First-principles data

[HSE06@PBE] ordered HfSe₁.₅S₀.₅ (No. 8): calculated bandgap = 1.14 eV; vs experiment: HfSe1.5S0.5 (alloy, P-3m1): band gap = 1.35 eV (300 K, optical absorption edge)